{"compound": "Zr₃Ge₃N₈", "space_group": "R3", "method": "DFT-PBE", "mh* (harmonic average over directions) [m_e]": 1.407}
{"compound": "Li₂NbBiO₆ (lithium niobium bismuth oxide)", "space_group": "R3̄", "method": "DFT-PBEsol", "mh* (harmonic average over directions) [m_e]": 2.029}
{"compound": "cadmium monosulfide", "space_group": "P6₃/mmc", "system": "uniaxial strain ε = +1% along [112̄0]", "method": "DFT-PBEsol", "lattice parameter along the a axis [angstrom]": 3.810, "cell length c [angstrom]": 6.361, "calculated density [g cm⁻³]": 5.957, "average distance from each atom to its closest neighbor [angstrom]": 2.708, "distance from sulfur to the closest atom in its first coordination shell [angstrom]": 2.708, "longest center-to-vertex distance in the S coordination polyhedron [angstrom]": 2.727, "observed": "unstrained CdS (P63mc): density 4.82 g/cm³ (300 K)"}
{"compound": "In₂BAlN₄", "space_group": "I4̄", "system": "(001)-plane biaxial strain: -1%", "method": "DFT-PBEsol", "effective mass of electrons [m_e]": 0.21}
{"compound": "α-aluminum trihydride", "system": "(101̄0)-plane biaxial strain: -2.25%", "method": "DFT-PBE", "ΔE vs. the undeformed cell [meV per atom]": 3.010, "average in-plane stress (tensile positive) [GPa]": -2.593}
{"compound": "TaHfW₂N₄ (tantalum hafnium tungsten nitride)", "space_group": "Cm", "method": "DFT-r2SCAN", "calculated density [g cm⁻³]": 15.20, "average distance from each atom to its closest neighbor [angstrom]": 2.197, "lattice parameter along the a axis [angstrom]": 10.15, "unit-cell parameter b [angstrom]": 5.863, "cell length c [angstrom]": 7.667, "cell angle beta (conventional cell) [deg]": 131.4}
{"compound": "K2NiF4-type Sr₂HfO₄", "method": "DFT-r2SCAN", "lattice parameter along the a axis [angstrom]": 4.078, "cell length c [angstrom]": 12.76, "calculated density [g cm⁻³]": 6.536, "average distance from each atom to its closest neighbor [angstrom]": 2.160}
{"compound": "Se", "space_group": "Pm-3m", "system": "at 1 GPa", "method": "LAK", "computed energy band gap [eV]": 0.00, "observed": "Se (grey (trigonal), P3121) at ambient pressure: band gap 1.8 eV"}
{"compound": "BaSnS₂ (barium tin sulfide)", "space_group": "P2₁/c", "system": "uniaxial strain ε = +2% along [010]", "method": "DFT-PBEsol", "computed energy band gap [eV]": 1.49, "observed": "unstrained BaSnS2 (monoclinic, P21/c): band gap 2.4 eV"}
{"compound": "YNi intermetallic", "space_group": "Pm3̄m", "method": "r²SCAN+rVV10", "computed energy band gap [eV]": 0.00}
{"compound": "Hf6Co16Ge7", "space_group": "Fm-3m", "method": "DFT-PBE", "net magnetic moment μ [μB per atom]": 0.00}
{"compound": "Ga₄Se₃S", "space_group": "P3m1", "system": "sheared by +2.4% between the [112̄0] and [0001] axes", "method": "r²SCAN+D3(BJ)", "average distance from each atom to its closest neighbor [angstrom]": 2.419, "distance from sulfur to the closest atom in its first coordination shell [angstrom]": 2.365, "longest center-to-vertex distance in the S coordination polyhedron [angstrom]": 2.369}
{"compound": "Ga₈P₇Sb", "space_group": "Cm", "system": "+4.5% [010] uniaxial strain, lateral dimensions fixed", "method": "PET-OMat-S (machine-learned potential)", "ΔE vs. the undeformed cell [meV per atom]": 16.45, "uniaxial stress (tension positive) [GPa]": 5.154}
{"compound": "t-zirconium(IV) oxide", "system": "uniaxial strain ε = -1.6% along [100]", "method": "DFT-PBEsol", "remark": "without LO-TO splitting", "ω_max(Γ) [1/cm]": 649, "observed": "unstrained ZrO2 (tetragonal, P42/nmc): highest zone-centre phonon 648 cm⁻¹ (powder, Raman spectroscopy)"}
{"compound": "CrFeAl2Ge2", "space_group": "P-4m2", "system": "+1% biaxial strain in the (100) plane", "method": "DFT-PBEsol", "cell length c [angstrom]": 5.804, "calculated density [g cm⁻³]": 5.789, "average distance from each atom to its closest neighbor [angstrom]": 2.508, "distance from aluminum to the closest atom in its first coordination shell [angstrom]": 2.550, "longest center-to-vertex distance in the Al coordination polyhedron [angstrom]": 2.758, "strain perpendicular to the (100) plane [%]": -0.779}
{"compound": "Ta₂TiC₃ (tantalum titanium carbide)", "space_group": "P3̄m1", "system": "+3% [0001] uniaxial strain, lateral dimensions fixed", "method": "DFT-PBEsol", "average distance from each atom to its closest neighbor [angstrom]": 2.216, "distance from carbon to the closest atom in its first coordination shell [angstrom]": 2.207, "longest center-to-vertex distance in the C coordination polyhedron [angstrom]": 2.239}
{"compound": "Pb₂GaSbO₆", "space_group": "P4/mmm", "system": "(100)-plane biaxial strain: +1%", "method": "DFT-PBE", "ΔE vs. the undeformed cell [meV per atom]": 1.930, "average in-plane stress (tensile positive) [GPa]": 2.588}
{"compound": "Pt₅Pd₃Si₈ (platinum palladium silicide)", "space_group": "Pm", "system": "P = 1.5 GPa", "method": "LAK", "N(E) within ~0.4 eV of EF [states/eV per atom]": 0.231}
{"compound": "zinc germanium dinitride", "space_group": "R3m", "method": "SevenNet-l3i5 (machine-learned potential)", "remark": "without LO-TO splitting", "ω_max(Γ) [1/cm]": 755, "observed": "ZnGeN2 (Pna21): highest zone-centre phonon 785.9 cm⁻¹ (single crystal, polarized micro-Raman)"}
{"compound": "plumbous oxide", "system": "nanosheet, isotropic in-plane strain of +1%", "method": "DFT-PBE", "remark": "without LO-TO splitting", "ω_max(Γ) [1/cm]": 442}
{"compound": "InGa₂Al₃N₆ (indium gallium aluminum nitride)", "space_group": "Cm", "system": "(010)-plane biaxial strain: -1.2%", "method": "HSE06@PBE", "computed lowest direct band-gap energy E_dir [eV]": 3.377}
{"compound": "AgCu3Ni2Sn2", "space_group": "Pm", "method": "SevenNet-l3i5 (machine-learned potential)", "formation energy [eV atom⁻¹]": -0.03}
{"compound": "copper monoxide", "space_group": "Cmce", "system": "(001) plane strained biaxially by +2.4%, remaining dimensions unchanged", "method": "rev-vdW-DF2", "N(E) within ~0.2 eV of EF [states/eV per atom]": 0.787, "ΔE vs. the undeformed cell [meV per atom]": 9.216, "average in-plane stress (tensile positive) [GPa]": 5.736}
{"compound": "YSc2N3", "space_group": "P-3m1", "system": "at 3 GPa", "method": "DFT-PBE", "lattice parameter along the a axis [angstrom]": 3.269, "cell length c [angstrom]": 16.01, "calculated density [g cm⁻³]": 4.949, "average distance from each atom to its closest neighbor [angstrom]": 2.296, "distance from yttrium to the closest atom in its first coordination shell [angstrom]": 2.376, "longest center-to-vertex distance in the Y coordination polyhedron [angstrom]": 2.377}